DFT results

[r²SCAN] LiCuCdS2 (space group P3m1): calculated electronic band gap = 0.5 eV
[r²SCAN] AuZnGa (space group F-43m): density ρ = 10.02 g cm⁻³, ΔE vs. competing phases = -2 meV per atom, cohesive energy Ec = 2.79 eV atom⁻¹, density of states at the Fermi energy = 0.32 per eV per atom
[r²SCAN] Sr2Mg2Hg (space group Immm): enthalpy of formation = -0.2 eV atom⁻¹
[r²SCAN] Ac4Ge3 (space group I-43d): density ρ = 7.95 g cm⁻³, ΔE vs. competing phases = -56 meV per atom, cohesive energy Ec = 4.55 eV atom⁻¹, density of states at the Fermi energy = 0.01 per eV per atom
[an independent-particle absorption spectrum with spin-orbit coupling (r²SCAN, with HSE06's shift)] SeBr2Cl2 (space group I-42m), gap: HSE06, wavelength: 589, thickness: 500: calculated absorption onset offset E_onset − Eg including SOC = 0.11 eV, refractive index at 589 nm including spin-orbit coupling = 2.50, birefringence at 589 nm with SOC = 0.212
[r²SCAN+rVV10] BaCeAs2 (space group P63/mmc): total magnetic moment per atom = 0.0 μB/atom
[HSE06] PtF2 (platinum difluoride) (space group P42/mnm): calculated min. direct gap = 3.62 eV
[r²SCAN+rVV10] Na4Si3B3O12Cl (space group P-43n): frequency of the softest optical mode at the Brillouin-zone center = 75 cm^-1, highest zone-centre vibrational frequency including the LO shift = 1173 cm^-1
[Boltzmann equation in r²SCAN] Ca2CuPS (space group P63/mmc), temperature: 300: r2SCAN BTE lattice thermal conductivity at room temperature, averaged over x, y and z = 7.50 W m-1 K-1, fraction of the phonon thermal conductivity carried by interband tunneling at room temperature (r2SCAN BTE) = 2 %
[DD-r²SCANH with spin-orbit coupling] CsLaO2 (space group P63/mmc): calculated electronic band gap = 5.3 eV
[r²SCAN] BaMg4B5 (space group P4/mmm): enthalpy of formation = -0.3 eV atom⁻¹
[r²SCAN with spin-orbit coupling] NaTl2NbTe4 (space group I-42m): coefficient of the k-linear term in the conduction-band-edge spin splitting calculated with r2SCAN = 0.81 eV Å, linear spin-splitting coefficient at the valence band maximum (r2SCAN) = 0.40 eV Å, valley splitting energy at the top of the valence band with the r2SCAN meta-GGA = 0.000 meV
[r²SCAN] Pd2Sb2S5 (space group P-3m1): enthalpy of formation = -0.2 eV atom⁻¹
[r²SCAN] Sc2ON (space group R-3m): phonon-limited resistivity at room temperature along the most conductive direction (r2SCAN) = 10.35 μΩ·cm, resistivity anisotropy ρ_max/ρ_min (r2SCAN) = 1.3, resistivity due to phonon scattering at 77 K, calculated with Ziman's formula = 0.33 μΩ·cm, temperature coefficient of resistivity (TCR) due to electron-phonon scattering at room temperature, calculated with r2SCAN = 0.50 % per K, Drude relaxation time at room temperature (r2SCAN) = 13.3 fs, plasma energy ħω_p (r2SCAN) = 5.73 eV
[GGA-PBEsol] YZn2 (space group Fd-3m): total magnetic moment per atom = 0.0 μB/atom
[an optimally tuned hybrid (PBE-based, with a spin-orbit correction)] ilmenite-type lithium niobate: calculated Eg^dir − Eg (optimally tuned hybrid) = 0.00 eV
[r²SCAN+rVV10] Cd3W4Se8Br6 (space group P312): total magnetic moment per atom = 0.0 μB/atom
[r²SCAN] double perovskite lanthanum magnesium titanate: average volume per atom = 12 A^3/atom [measured: volume 12.10 Å³/atom (diffraction)]
[HSE06] Ag2BaSe2 (space group P-3m1): calculated min. direct gap = 1.61 eV
[HSE06] K2In2Al3F13 (space group P-1): calculated min. direct gap = 3.10 eV
[r²SCAN] rhombohedral Lu6UO12: calculated min. direct gap = 1.88 eV
[PBEsol, at 300 K with vibrations] Zr3As2 (space group Pnma): PBEsol volume at room temperature including vibrational effects = 19.76 A^3/atom
[r²SCAN+rVV10] Mo2O6·H2O (space group Cmc21): density ρ = 3.89 g cm⁻³, ΔE vs. competing phases = 31 meV per atom, cohesive energy Ec = 5.11 eV atom⁻¹
[r²SCAN] BaHg2Tl6 (space group P-31m), wavelength: 633, thickness: 10: CIELAB b* = 1, CIE 1976 a,b chroma = 2, solar absorptivity of a planar surface = 23 %, luminous transmittance in daylight (10 nm film) = 26 %, spectral width of the hyperbolic region = 0.00 eV, polarised reflectance contrast ΔR at 633 nm = 2 points